When Zr2InN in R-3m is calculated with MS0, the calculated band gap is 0.00 eV. We ran LDA on Mn$_2$HfAs$_2$ in I4/mmm and found that its density of states within about 0.4 eV of the Fermi level is 0.829 states/eV per atom. We ran HSE06 on Mg2Zn2SSe3 in P-421m (2 + 2 superlattice) and found that its density is 3.922 g/cm³, its mean distance to the nearest neighbour is 2.444 Å, its lattice constant a is 5.738 Å, its lattice constant c is 11.53 Å, its mean distance from Zn to its 4 nearest neighbours is 2.452 Å and its mean distance from Mg to its 4 nearest neighbours is 2.528 Å. We ran PBEsol on ordered Mo$_{0.5}$W$_{0.5}$Cr$_5$ in Pmmm ((1+1) SL) and found that its energy of formation is 0.06 eV/atom. When SrNa$_2$SeS in P3m1 ((3+3) SL) is calculated with r2SCAN, the mean electron mass is 0.28 m_e. We ran rVV10+SOC on PbPtPdYb in P4/mmm ((1+1) SL) and found that its volume is 21.1 Å³/atom. We ran SCAN+rVV10 on ordered Sn$_{0.5}$Si$_{0.5}$O$_2$ in I$\bar{4}$m2 and found that its hole mass (harmonic mean over directions) is 2.704 m_e. When AgTi$_2$Zr$_2$ in Cmmm ((1+1) SL) is calculated with r²SCAN+D3(BJ), the calculated band gap is 0.00 eV. When Cd$_6$YLa in P4/nmm ((2+2) SL) is calculated with PET-OMAD-S (machine-learned potential), the volume is 23.3 Å³/atom. When Mg$_2$Si in Fm$\bar{3}$m is calculated with PET-OMat-S (machine-learned potential), the longitudinal speed of sound in a polycrystal is 7.870 km/s, the transverse speed of sound in a polycrystal is 4.818 km/s and the elastic Debye temperature is 569.5 K. Measurements on it find a Debye temperature of 570 K (from elastic constants, resonant ultrasound). We ran PBEsol on LuSe in P6$_3$/mmc and found that its density of states within about 0.4 eV of the Fermi level is 0.340 states/eV per atom. We ran LDA on Sc$_2$SeSF$_2$ in P4mm ((1+1) SL) and found that its mean electron mass is 0.49 m_e. We ran PBEsol on AlCdZnRh$_4$Ti in P4/mmm ((1+1) SL) and found that its volume is 14.1 Å³/atom. We ran PET-OMat-S (machine-learned potential) on Pt$_2$NbTiSi$_2$ in Pmc2$_1$ ((1+1) SL) and found that its energy of formation is -0.92 eV/atom. We ran r2SCAN on TaMoIr4Co2 in C2 (2 + 2 superlattice) and found that its density is 17.55 g/cm³, its mean distance to the nearest neighbour is 2.614 Å, its lattice constant a is 9.418 Å, its lattice constant b is 5.396 Å, its lattice constant c is 8.668 Å and its β of the conventional cell is 90.00 °. We ran r2SCAN on Ga$_3$In$_3$As$_2$Sb$_4$ in C222 ((1+1) SL) and found that its energy of formation is 0.03 eV/atom. When SrLi2O2 in I41/amd is calculated with optB88-vdW, the mean electron mass is 0.45 m_e. When a sheet of Mn2SSe2 (two layers, turned 180°, Se over S) is calculated with rVV10, the net moment is 1.55 μB/atom. When LaPtCu2 in R3m is calculated with OFR2, the density of states within about 0.4 eV of the Fermi level is 0.448 states/eV per atom. When RuB$_2$ in Pmmn is calculated with PBEsol, the density of states within about 0.4 eV of the Fermi level is 0.255 states/eV per atom. We ran PBEsol on Mg$_4$ZnSiAl$_4$ in Pmma ((2+2) SL) (remark: doubtful: the k-mesh, or the interpolation on it, may be too coarse) and found that its lattice constant a is 4.380 Å, its lattice constant b is 2.948 Å and its lattice constant c is 27.84 Å. When ordered Ba$_{0.5}$Sr$_{0.5}$Sb$_2$ in P$\bar{1}$ ((2+2) SL) is calculated with PET-OMat-S (machine-learned potential), the bulk modulus is 28 GPa. When VGa$_2$PO$_8$ in P$\bar{4}$ ((1+1) SL) is calculated with HSE06, the onset of strong absorption (10 per μm) is 5.547 eV, the reflectance at 589 nm is 5.208 %, the refractive index at 589 nm is 1.591, the extinction coefficient at 589 nm is 0.000, the refractive index at 193 nm is 1.554 and the extinction coefficient at 193 nm is 0.169. When ordered TiSe$_{0.5}$S$_{0.5}$ in P$\bar{3}$m1 ((2+2) SL) is calculated with HSE06, the volume is 15.5 Å³/atom.